Task: estimate the HISS result for a (010)-cut slab of Ru₃Ga₂Al (about 13 Å thick ({110} on the underlying cubic axes), with Ge for the outermost Ga).
Answer: calculated band gap 0.00 eV

Q: What does WC give for Hf3TiN (Pm-3m)?
A: The density of states within about 0.4 eV of the Fermi level is 0.922 states/eV per atom.

Task: estimate the GGA-PBEsol result for LaCoSb2 (P4/nmm).
Answer: volume 23.5 Å³/atom

Task: estimate the GGA-PBEsol result for the (100) surface of SrCo2PAs (I4mm) (5.7 Å film).
Answer: surface energy 1.43 J/m2

Q: What does r²SCAN give for zinc-site indium in cubic ordered Hf₀.₅Ti₀.₅Zn (Fm3̄m) (1 in 16)?
A: The lattice constant a is 6.443 Å, the mean distance from the doped site to its 8 nearest neighbours is 2.869 Å and the change in volume per atom is 1.572 %.

Q: What does GGA-PBEsol give for FeB (Pnma)?
A: The density of states within about 0.4 eV of the Fermi level is 0.804 states/eV per atom, the spin polarisation near the Fermi level is -66.81 % and the largest spin moment on one atom is 1.167 μB.
Experiment gives it an ordered moment of 1.1 μB (for Fe, 4 K, magnetisation).

Task: estimate the HSE result for silicon-site indium in orthorhombic HfWSi (Pnma) (1 in 8).
Answer: density of states within about 0.4 eV of the Fermi level 0.282 states/eV per atom

Q: What does HSE give for aluminum-site zinc in inverse perovskite Ce₃AlC (1 in 8) (remark: doubtful: it includes the strain energy of another functional's geometry)?
A: The substitution energy is 0.89 eV.

Q: What does LDA give for a neutral native tin interstitial in monoclinic Ni₇Sn₈ (P2/m) (30-atom cell)?
A: The density of states within about 0.4 eV of the Fermi level is 0.386 states/eV per atom.

Q: What does HISS+SOC give for the (001) surface of orthorhombic BiF₃ (Cmcm) (10.9 Å film)?
A: The electron affinity is 3.94 eV.

Task: estimate the HSE result for monoclinic Au₄Sn₂Bi₃ (C2/m).
Answer: density of states within about 0.2 eV of the Fermi level 0.416 states/eV per atom

Task: estimate the HSE result for germanium-site lead in cubic Ni₂GeO₄ (Fd3̄m) (1 in 4).
Answer: substitution energy 3.49 eV

Task: estimate the GGA-PBEsol result for the (100) surface of orthorhombic K₂PtSb₂ (Cmcm) (10.3 Å film).
Answer: work function 3.25 eV

Task: estimate the GGA-PBEsol result for the (010) surface of orthorhombic Sc₂ZrNiAu₂Al₃ (Amm2) (12.5 Å film).
Answer: work function 3.85 eV

Task: estimate the HSE result for Sc2Ni12P7 (P-6).
Answer: density of states within about 0.4 eV of the Fermi level 0.363 states/eV per atom

Task: estimate the GGA-PBEsol result for the (010) surface of Fe2P2O7 (C2/m) (4.0 Å film).
Answer: largest spin moment on one atom 3.217 μB

Q: What does r²SCAN give for the (100) surface of tetragonal Ta₄W (I4/m) (7.3 Å film)?
A: The density of states within about 0.2 eV of the Fermi level is 0.886 states/eV per atom.

Task: estimate the SOGGA result for ZrCuGaGe (P4/nmm).
Answer: density of states within about 0.4 eV of the Fermi level 0.460 states/eV per atom

Q: What does GGA-PBEsol give for a neutral scandium monovacancy in tetragonal Sc₂HfPt₉ (P4/mmm) (24-atom cell)?
A: The density of states within about 0.4 eV of the Fermi level is 0.675 states/eV per atom.

Task: estimate the GGA-PBEsol result for TaNb4CN4 (I4mm).
Answer: energy of formation -1.06 eV/atom

Q: What does HISS give for a neutral Te vacancy (next to 2 Hg and 2 Mg) in MgHg3Se2Te2 (Pmm2) (32-atom cell)?
A: The calculated widest gap near the Fermi level is 1.260 eV and the calculated gap between filled and empty levels is 1.260 eV.

Task: estimate the rVV10 result for monoclinic TiCr₂Te₆ (C2/m).
Answer: net moment 0.56 μB/atom

Q: What does rev-vdW-DF2 give for tellurium-site bromine (next to 3 Hf) in trigonal HfSnSe₂Te₂ (P3m1) (1 in 8)?
A: The density of states within about 0.4 eV of the Fermi level is 0.405 states/eV per atom.

Task: estimate the r²SCAN result for triclinic Hf₂ZrSe₄ (P1).
Answer: density 8.186 g/cm³, mean distance to the nearest neighbour 2.671 Å, mean distance from Zr to its 6 nearest neighbours 2.769 Å and mean distance from Hf to its 6 nearest neighbours 2.719 Å

Q: What does MACE-MPA-0 (machine-learned potential) give for MgZn2HgSeTe3 (Pm)?
A: The bulk modulus is 41 GPa.

Q: What does HSE give for a neutral O vacancy in SrB2PbO6 (R-3) (40-atom cell)?
A: The calculated gap between filled and empty levels is 2.469 eV.

Task: estimate the r²SCAN result for a (110) film of TiCo2Si (about 8 Å thick, with Fe for the outermost Co) (remark: doubtful).
Answer: density of states within about 0.2 eV of the Fermi level 0.716 states/eV per atom

Q: What does optB88-vdW give for a neutral nitrogen monovacancy (next to 3 Ca and 3 Nb) in rhombohedral Ca₄HfNb₃N₈ (R3̄m) (32-atom cell, from the pure elements) (remark: doubtful: it includes the strain energy of another functional's geometry)?
A: The defect formation energy is 3.45 eV.

Q: What does GGA-PBEsol give for the (10-10) surface of BaCu2Al (P63/mmc) (7.4 Å film)?
A: The surface energy is 1.15 J/m2.

Q: What does HSE give for the (100) surface of orthorhombic Rb₅Au₃O₂ (Pbam) (11.0 Å film)?
A: The surface energy is 0.23 J/m2.

Task: estimate the GGA-PBEsol result for rhombohedral Sc₂Te₃ (R3̄) (remark: without LO-TO splitting).
Answer: top optical phonon 277 cm-1

Q: What does HSE give for a (0001) film of Rh2Pd3 (about 11 Å thick ({111} on the underlying cubic axes), with Co for the outermost Rh)?
A: The net moment is 0.97 μB/atom.